| Compound | Symmetry | Method | Result | expt. |
|---|---|---|---|---|
| Cs2CuNbSe4 | Fddd | PBE0 | ΔH_f -1.15 eV per atom | - |
| CsBi3Se5 | Pnma | revPBE+D3 | cell length a 22.498 angstrom; b 4.118 angstrom; c lattice constant 12.355 angstrom | a = 22.74, b = 4.171, c = 12.472 Å (293 K, diffraction, on the paper's own axes) |
| CsYTe3O8 | R-3 | RPBE | mean atomic volume 19.3 Å³/atom | volume 17.48 Å³/atom (298 K, diffraction) |
| KH3Se2O6 | Pbcn | DFT-r2SCAN | cell length a 16.126 angstrom; b 6.230 angstrom; c lattice constant 6.333 angstrom | - |
| BaTi4O9 | Pmmn | DFT (LDA) | low-frequency dielectric constant 49.6 | static permittivity 39.5 (ceramic, at 6 GHz) |
| kesterite-type Cu2ZnSnS4 | - | rev-vdW-DF2 | ΔH_f -0.50 eV per atom | formation enthalpy -468 kJ/mol (at 298 K, by reaction calorimetry from simple sulphides) |
| tetragonal KO2 | - | DFT-HSE06 | theoretical VBM–CBM gap 2.28 eV | - |
| cementite (Fe3C) | - | MS2 | cell length a 5.135 angstrom; b 6.502 angstrom; c lattice constant 4.463 angstrom | a = 5.085, b = 6.736, c = 4.514 Å (4 K, diffraction, on the paper's own axes) |